Calculated properties

| Formula | Space group | System | Theory | Remark | Result | lab value |
|---|---|---|---|---|---|---|
| SnGe3Se4 | Pm | - | rVV10 | - | calculated minimum direct band gap 0.814 eV | - |
| ordered In₀.₅Ga₀.₅BN₂ | No. 111 | - | WC | - | formation energy -0.28 eV per atom | - |
| LaO₆Pb₂Ta | No. 12 | - | DFT-r2SCAN | - | lattice constant a 10.07 angstrom; lattice parameter b 5.904 angstrom; c-axis lattice parameter 6.270 angstrom; density ρ 8.859 g cm⁻³; avg. NN distance rNN 2.128 angstrom; cell angle beta (conventional cell) 123.4 deg | - |
| BaPb₂Se₇Zr | No. 74 | at p = 3 GPa | SevenNet-l3i5 (machine-learned potential) | - | cell volume per atom 29.6 Å^3/atom | - |
| L12 Pt₃Y | - | - | rSCAN | - | cell volume per atom 17.2 Å^3/atom | volume 16.93 Å³/atom (diffraction) |
| cubic strontium stannate | No. 221 | at p = 5 GPa | DFT-r2SCAN | doubtful | harmonic mean of the directional hole effective masses 1.009 m_0 | - |
| Rb3MnCu2F9 | P4/mmm | - | DFT-r2SCAN | - | magnetic moment 0.20 Bohr magnetons per atom | - |
| MgHf11Si8 | P4/m | - | DFT-PBE | - | formation energy -0.74 eV per atom | - |
| Au₂P₃ | No. 12 | - | DFT-r2SCAN | - | shortest P–neighbor distance in the first coordination shell 2.202 angstrom; distance from phosphorus to the furthest atom in its first coordination sphere 2.350 angstrom | - |
| Al5P3Sb2 | R3m | - | PET-MAD-S 1.6+D3(BJ) (machine-learned potential) | - | G_Hill 37.15 GPa; VRH Young's modulus 94.32 GPa; single-crystal elastic constant C11 119.5 GPa; single-crystal elastic constant C12 43.09 GPa; single-crystal elastic constant C13 36.62 GPa; single-crystal elastic constant C33 143.2 GPa | - |
| Ga4PAs2Sb | Cm | - | GFN1-xTB (tight binding) | without LO-TO splitting | highest-frequency Γ mode without LO–TO splitting 301 cm-1 | - |
| ScInAl2N4 | I-4 | +2% biaxial strain in the (001) plane | DFT-PBE | - | strain energy 4.996 meV/atom; average of the two in-plane principal stresses (tension taken as positive) 3.086 GPa | - |
| Pb5SSe4 | I4/mmm | -1.5% biaxial strain in the (110) plane | DFT-PBE | - | cell volume per atom 29.0 Å^3/atom | - |
| SiC3 | P-4m2 | +4.5% biaxial strain in the (001) plane, other dimensions held | GFN1-xTB (tight binding) | - | calculated minimum direct band gap 3.038 eV | - |
| C₄Cd₃CoO₁₂ | No. 148 | - | PBE+U | - | lattice constant a 4.929 angstrom; c-axis lattice parameter 32.56 angstrom | - |
| CdO (cadmium oxide) | No. 62 | lattice fixed to that of HgO | PBE+D3(BJ) | - | calculated E_gap 0.00 eV | CdO (Fm-3m): optical gap 2.3 eV (undoped) |